r2SCAN gives CoNi3P8 (R-3) a volume of 13.3 Å³ per atom.
optB86b-vdW predicts that CsCu4S3 (P4/mmm) has a volume of 18.6 Å³ per atom.
HSE06 predicts that Ga2C3N6 (R-3c) has a volume of 11.5 Å³ per atom.
PBEsol predicts that BiAsSe2 (R-3m) has a volume of 26.1 Å³ per atom.
r2SCAN+U gives ScCuO3 (Pnma) a volume of 9.8 Å³ per atom.
r2SCAN predicts that Cr2O4F (C2/c) has a volume of 12.7 Å³ per atom.
r2SCAN predicts that NiCo3O7 (P-1) has a volume of 8.7 Å³ per atom.
r2SCAN+rVV10 predicts that Rb3Er2Cl9 (P-3m1) has a volume of 29.5 Å³ per atom.
r2SCAN+U gives NiHoO3 (P21/c) a volume of 10.5 Å³ per atom. When NiHoO3 (Pnma) is measured, the volume is 10.60 Å³/atom (diffraction).
r2SCAN gives MgCuNaSiS4 (Pc) a volume of 20.8 Å³ per atom.
r2SCAN predicts that Au4Ag3Pd5 (P-4m2) has a volume of 16.3 Å³ per atom.
r2SCAN+rVV10 predicts that TlSb (Pm-3m) has a volume of 28.3 Å³ per atom. In experiments on it, the volume is 28.76 Å³/atom (diffraction).